Formula; Space group; Case; Functional; Remark; Calculated band-gap energy [eV]; lab value
CoCs5SeO2; P4/mmm; -; evGW0@r2SCAN; -; 0.71; -
Sc2Pd2Pb intermetallic; P4/mbm; +3% (110) biaxial strain; DFT-HSE06; -; 0.00; -
C12F8AuN5O3; C2; -; DFT-PBEsol; -; 1.05; -
Sr2SH2; P-3m1; shear strain of +2.25% between the [1-100] and [0001] directions; DFT-HSE06; -; 2.82; -
MgCdHfO4 (magnesium cadmium hafnium oxide); Imma; -; DFT-HSE06; -; 4.31; -
strontium zinc oxide; R-3m; +2% (10-10) biaxial strain; DSH; -; 5.20; SrZnO2 (Pnma): band gap = 3.95 eV (nanostructure, optical absorption edge)
MnFe intermetallic; Cmmm; +2.4% (010) biaxial strain; HSE12s; -; 0.00; -
CuGeNS; R3m; -; DFT (LDA); -; 0.00; -
rhenium diboride; P63/mmc; -; LDA (VWN); -; 0.00; -
C6H6N4O2; P-1; (100)-plane biaxial strain: +2%, cell clamped out of plane; HSE06+D3(BJ); -; 3.90; -
HfGeN2O; Cc; -1% (001) biaxial strain; DFT-r2SCAN; -; 3.92; -
strontium metaniobate; P-31m; -2.4% (0001) biaxial strain; DD-r2SCANH; -; 6.36; unstrained SrNb2O6 (P21/c): band gap = 4.18 eV (powder, UV-vis diffuse reflectance absorption edge)
CuBSSe; Cc; +0.8% (100) biaxial strain; sX-LDA; -; 2.36; -
Al4NPAs2; P3m1; -; LAK; -; 0.47; -
CSi5; C222; -; M05-2X; -; 2.42; -
Mg4Zn3CdSe8; C2; -; r2SCAN0; -; 3.85; -
GaAl2B2As5; R3m; -; DFT-HSE06; -; 1.02; -
SeO3; Cmcm; -; HSE06+D3; -; 4.27; -
MnFeCo2Pb2 intermetallic; Pmc21; -; PBEsol+DMFT; -; 0.00; -
Ga4S4SeTe; C2/m; pressure: 12 GPa; DFT-HSE06; -; 0.00; -
TaHfS2Se2; C2/m; (100)-plane biaxial strain: -2.25%, cell clamped out of plane; HSE06+D3(BJ); -; 0.00; -
TiMo2S6; P-31m; on the lattice of TiSn2S6; DFT-HSE06; -; 0.00; -
Nb4InSnC2; P-6m2; -; DFT-HSE06; -; 0.00; -
TiAg intermetallic; R-3m; -; DFT-HSE06; -; 0.00; -
Mg3VIr4 intermetallic; R-3m; -; SCAN; -; 0.00; -
AlGa5N2As4; Cm; uniaxially strained by +3% along [001], zero transverse strain; DFT-HSE06; -; 0.00; -
Nb3Co3Al2 intermetallic; R32; -; DFT-HSE06; -; 0.00; -
Cu4CoSn2S7; C2; -; ωB97X; not the ground state; 5.72; -
Sc2AsSb; P63/mmc; -; LDA (VWN); -; 0.00; -
Ga4AlAsP4; Imm2; -; DFT-r2SCAN; -; 1.74; -
MgZrN2 (magnesium zirconium nitride); P3m1; -; DD-RSH-CAM; -; 3.65; -
TlIF6; R-3m; -; DFT-HSE06; -; 4.82; -